DFT results

Experiment gives unstrained As2S3 (amorphous) a refractive index of 2.4 (infrared). Calculations on As2S3 (P21/m) (using the Sb2S3 cell parameters) with HSE06+D3(BJ) yield an optical reflectivity at a wavelength of 589 nm of 54.75 %, a real part of the complex refractive index at 589 nm of 4.895, an optical extinction coefficient at a wavelength of 589 nm of 2.919, a real part of the complex refractive index at 193 nm of 1.406 and an optical extinction coefficient at a wavelength of 193 nm of 1.886.
With PET-OMat-S (machine-learned potential), we obtain for SnIn2Ni6Sb (Pmm2) a bulk modulus B of 123 GPa.
With BLYP, we obtain for PbSn4Se5 (I4/m) (under uniaxial strain of -1.2% in the [100] direction) a theoretical E_gap of 0.00 eV.
With PET-OMat-S+D3(BJ) (machine-learned potential), we obtain for BGa3Al3Sb7 (R3m) an isotropic shear modulus μ (Hill approximation) of 29.38 GPa, an isotropic Young's modulus in the Voigt–Reuss–Hill (VRH) scheme of 74.94 GPa, a C11 of 97.43 GPa, a C12 of 35.26 GPa, a C13 of 30.78 GPa and a C33 of 112.7 GPa.
With r2SCAN, we obtain for SnWTi2 (Cmcm) an atomic volume of 17.2 Å^3/atom.
Calculations on rock-salt YAs (Fm-3m) with MS2 yield a density of electronic states g(E) within roughly 0.2 eV on either side of the Fermi level of 0.095 states/eV per atom.
With PBEsol, we obtain for Pt6TiIn (P4/mmm) an atomic volume of 15.4 Å^3/atom.
Calculations on Al4Rh7CoMn4 (P-43m) (using the Mn4CoCu7Al4 cell parameters) with PBEsol yield a magnetic moment of 1.01 μB/atom.
Calculations on K3Cs3P2 (R-3m) with MACE-MPA-0 (machine-learned potential) (remark: without LO-TO splitting) yield a highest Γ-point phonon frequency of 208 1/cm.
Calculations on Al3Ti5 (I4/mcm) (using the Zr5Al3 cell parameters) with r2SCAN yield a density of electronic states g(E) within roughly 0.4 eV on either side of the Fermi level of 0.853 states/eV per atom, a spin polarization near E_F of 4.51 % and a maximum atom-resolved spin moment of 0.693 Bohr magnetons.
With WC, we obtain for Au2SiSe3 (Cmc21) a theoretical smallest direct gap of 1.403 eV.
Calculations on Sn5STe4 (Imm2) ((100) biaxial strain, ε = +1.5%) with r2SCAN yield a unit cell dimension a of 4.365 Å, a b lattice parameter of 31.78 Å, a lattice parameter c of 4.666 Å, a density of 5.828 g/cc, an average nearest-neighbor distance of 2.959 Å and a shortest Sn–X distance (X in the first shell) of 2.734 Å.
With r2SCAN, we obtain for Pb2Ag2LaCa (P-3m1) (using the CaLaCu2Pb2 cell parameters) a theoretical E_gap of 0.00 eV.
Calculations on WAu (Pm-3m) with PBEsol yield a theoretical E_gap of 0.00 eV.
With PBEsol, we obtain for BiCsTe2 (R3m) an effective mass of electrons of 0.14 mₑ.
Calculations on Mg3Ti4 (I4/mmm) with EAM (force field) (remark: without LO-TO splitting) yield a highest Γ-point phonon frequency of 290 1/cm.
With SevenNet-l3i5+D3(BJ) (machine-learned potential), we obtain for α-KrF2 (I4/mmm) (remark: without LO-TO splitting) a highest Γ-point phonon frequency of 476 1/cm.
Calculations on Pb2Ti6O (P-3m1) with r2SCAN yield a density of electronic states g(E) within roughly 0.2 eV on either side of the Fermi level of 0.853 states/eV per atom.
With MACE-MPA-0 (machine-learned potential), we obtain for Al4Co8WNb3 (Pm-3m) (remark: without LO-TO splitting) a highest Γ-point phonon frequency of 337 1/cm.
Experiment gives HgO (Pnma) a band gap of 1.9 eV (powder). Calculations on zinc-blende HgO with HSE06 yield a theoretical E_gap of 0.00 eV.
With SevenNet-l3i5 (machine-learned potential), we obtain for Pd6MnTa (P4/mmm) (at 10 gigapascals) an atomic volume of 14.7 Å^3/atom.
With r2SCAN, we obtain for hexagonal YSi2 (strained +1.12% in shear between [1-100] and [11-20]) (remark: doubtful: the k-mesh, or the interpolation on it, may be too coarse) an E_strain of -0.324 meV per atom and a τ of -0.414 GPa.
With PBEsol+SOC, we obtain for BaYCo4P4 (P4/mmm) (at 3 GPa) a density of electronic states g(E) within roughly 0.2 eV on either side of the Fermi level of 0.743 states/eV per atom.
Calculations on FeCr2 (Cmcm) with r2SCAN yield a density of electronic states g(E) within roughly 0.2 eV on either side of the Fermi level of 0.802 states/eV per atom, a spin polarization near E_F of 29.63 %, a maximum atom-resolved spin moment of 2.438 Bohr magnetons and a relative energy vs. the Fmmm polymorph of 53.77 meV per atom.